r2SCAN+rVV10 gives YI3 (yttrium iodide) [R-3] a volume of 42.2 Å³/atom. Measurements on it find a volume of 42.23 Å³/atom (293 K, diffraction).